Compound, Symmetry, Case, Method, Remark, Result, experimental value
Li2FeTe2, P-4m2, spins alternating (110) planes, PBE, doubtful, DOS within ~0.4 eV of EF 0.573 states/eV per atom, -
LuScNi4O8, C2/m, -, r2SCAN, -, DOS within ~0.4 eV of EF 0.324 states/eV per atom, -
L12 Fe3Ga, -, alternating spin-up and spin-down (111) planes, LDA, -, DOS within ~0.4 eV of EF 1.250 states/eV per atom; largest single-site spin moment (m_max) 1.706 μB, "Fe3Ga (Fm-3m): ordered moment = 2.18 μB (for Fe, 298 K, site D)"
AlB5Sb6, P-6m2, -, PBE+D3(BJ), doubtful, DOS within ~0.4 eV of EF 0.315 states/eV per atom, -
TiVO4, P-421m, -, PBE, -, DOS within ~0.4 eV of EF 0.387 states/eV per atom; spin polarisation near the Fermi level 86.12 %; largest single-site spin moment (m_max) 0.738 μB, -
Sc3AlB2N6, Amm2, on the lattice of Ga3AlB2N6, r2SCAN, doubtful, DOS within ~0.4 eV of EF 0.189 states/eV per atom, -
NbSi5C3Ge3, P3m1, -, WC, -, DOS within ~0.4 eV of EF 0.290 states/eV per atom, -
ordered Hf0.5Zr0.5N, C2/m, -, optB88-vdW, -, DOS within ~0.4 eV of EF 0.316 states/eV per atom, -
NiHgF3, Pm-3m, spin-unpolarized, BLYP+U, -, DOS within ~0.4 eV of EF 0.708 states/eV per atom, -
Hf3Nb4C3N4, Cm, +1% axial strain in the [010] direction, PBEsol, -, DOS within ~0.4 eV of EF 0.334 states/eV per atom; energy relative to the unstrained structure 1.406 meV per atom; applied uniaxial stress (σ > 0 for tension) 4.250 GPa, -
ZnCdNi4O8, F-43m, no spin, PW91+U, doubtful, DOS within ~0.4 eV of EF 0.754 states/eV per atom, -
TiTaAl2, Amm2, +2% biaxial strain in the (010) plane, PBEsol, -, DOS within ~0.4 eV of EF 0.674 states/eV per atom; energy relative to the unstrained structure 11.74 meV per atom; half-trace of the in-plane stress tensor (compression negative) 5.858 GPa, -
Pd9Al2Ge, P-3m1, -, PBEsol, doubtful, DOS within ~0.4 eV of EF 0.609 states/eV per atom, -
TaNb5N6, P-62m, "+1.6% equibiaxial strain in (0001), other strain components zero", PBEsol, -, DOS within ~0.4 eV of EF 0.222 states/eV per atom; energy relative to the unstrained structure 13.05 meV per atom; half-trace of the in-plane stress tensor (compression negative) 12.62 GPa, -
TiRuO4, P-421m, "+1% uniaxial deformation along [001], cell otherwise fixed", PBE, -, DOS within ~0.4 eV of EF 0.536 states/eV per atom; energy relative to the unstrained structure 1.030 meV per atom; applied uniaxial stress (σ > 0 for tension) 3.007 GPa, -
WGeSi, Ibam, -1.2% uniaxial strain along [010], PBE, -, DOS within ~0.4 eV of EF 0.193 states/eV per atom, -
NiCu, Pmmn, -, PBE, doubtful, DOS within ~0.4 eV of EF 0.967 states/eV per atom; spin polarisation near the Fermi level -27.29 %, -
CoGa3, P42/mnm, -1% axial strain in the [001] direction, PBE, "doubtful: the average over energy may be far from the value at the Fermi level itself, and can even change the other way", DOS within ~0.4 eV of EF 0.380 states/eV per atom, -
Zr2CN, C2/c, -, SCAN, -, DOS within ~0.4 eV of EF 0.225 states/eV per atom, -
NbCoAl2, P4/mmm, alternating spin-up and spin-down (110) planes, PBEsol, -, DOS within ~0.4 eV of EF 0.646 states/eV per atom; largest single-site spin moment (m_max) 0.960 μB; total energy with respect to the ferromagnetically initialised solution -50.84 meV per Co atom, -
ordered Hf0.6Ti0.4Se1.2Te0.8, P3m1, -, SCAN, -, DOS within ~0.4 eV of EF 0.240 states/eV per atom, -
Ruddlesden-Popper Sr3Mo2O7, -, -, PBE, -, DOS within ~0.4 eV of EF 0.374 states/eV per atom, -
W2Mn3Si, P63/mmc, -2.4% axial strain in the [0001] direction, SCAN, -, DOS within ~0.4 eV of EF 0.717 states/eV per atom; spin polarisation near the Fermi level 40.49 %; largest single-site spin moment (m_max) 1.676 μB, -
Ta2Nb2VMoN6, P-6, +2% axial strain in the [0001] direction, PBE, -, DOS within ~0.4 eV of EF 0.369 states/eV per atom, -
MnO2, Pa-3, -, PBEsol, -, DOS within ~0.4 eV of EF 0.333 states/eV per atom; spin polarisation near the Fermi level 21.48 %; largest single-site spin moment (m_max) 2.784 μB, "MnO2 (rutile, P42/mnm): ordered moment = 2.34 μB (for Mn, neutron scattering)"
Sb3B5As8, Pm, constrained to the Al3B5As8 lattice, r2SCAN, doubtful, DOS within ~0.4 eV of EF 0.240 states/eV per atom, -
filled skutterudite LaFe4P12, -, "+2.25% equibiaxial strain in (001), other strain components zero", PBEsol, doubtful, DOS within ~0.4 eV of EF 0.306 states/eV per atom, -
HfTi3Si4, P21/m, -, WC, -, DOS within ~0.4 eV of EF 0.401 states/eV per atom, -
Ag2V3S6Te, P-62m, -, vdW-DF-cx, -, DOS within ~0.4 eV of EF 0.434 states/eV per atom, -
ordered Ta1.5Nb1.5CS2, P-3m1, -, r2SCAN, -, DOS within ~0.4 eV of EF 0.651 states/eV per atom, -
TiFe6Ge6, P6/mmm, -, optB88-vdW, -, DOS within ~0.4 eV of EF 0.991 states/eV per atom; spin polarisation near the Fermi level -26.89 %; largest single-site spin moment (m_max) 1.565 μB, "ordered moment = 1.68 μB (for Fe, 2 K, powder neutron diffraction)"
CdCuCo4O8, F-43m, -, PBE, doubtful, DOS within ~0.4 eV of EF 0.417 states/eV per atom; spin polarisation near the Fermi level -34.45 %, -